{"compound": "CsRuO3", "space_group": "R-3m", "system": "on the lattice of RbRuO3", "method": "r²SCAN-L", "remark": "doubtful: the average over energy may be far from the value at the Fermi level itself, and can even change the other way", "density of states within about 0.2 eV of the Fermi level [states/eV per atom]": 0.469}
{"compound": "Ca1 Cs1 P1", "space_group": "No. 129", "method": "DFT-r2SCAN", "mean electron effective mass [m_e]": 0.55}
{"compound": "HgMoO4", "space_group": "P2/c", "method": "WC", "volume [Å³/atom]": 13, "measured": "HgMoO4 (C2/c): volume 13.58 Å³/atom (diffraction)"}
{"compound": "Al1 As2 In4 P3", "space_group": "No. 119", "method": "WC", "remark": "doubtful: it includes the strain energy of another functional's geometry", "formation energy [eV/atom]": -0.2}
{"compound": "KRuO3", "space_group": "P21/m", "method": "DFT (LDA)", "remark": "doubtful", "formation energy [eV/atom]": -1.6}
{"compound": "Ga3 Pd1 Sr2", "space_group": "No. 69", "method": "DFT-PBEsol", "density of states within about 0.4 eV of the Fermi level [states/eV per atom]": 0.674}
{"compound": "Al5N3As2", "space_group": "Cm", "method": "DFT-PBEsol", "formation energy [eV/atom]": -0.8}
{"compound": "Br1 C7 F4 N1", "space_group": "No. 33", "system": "P = 2 GPa", "method": "TASK", "theoretical smallest direct gap [eV]": 3.756}
{"compound": "C5H5I3GaN", "space_group": "No. 14", "method": "rVV10", "theoretical band gap [eV]": 2.7}
{"compound": "Cu2 Ge1", "space_group": "No. 225", "method": "DFT-PBEsol", "volume [Å³/atom]": 15}
{"compound": "Al2 N4 Sn1 Zn1", "space_group": "No. 6", "method": "DFT-r2SCAN", "hole mass (harmonic mean over directions) [m_e]": 0.609}
{"compound": "Cu1 Na2 Ni1 O4", "space_group": "No. 10", "method": "DFT-r2SCAN", "remark": "doubtful: two programs disagree under PBEsol", "net magnetic moment [μB/atom]": 0.4}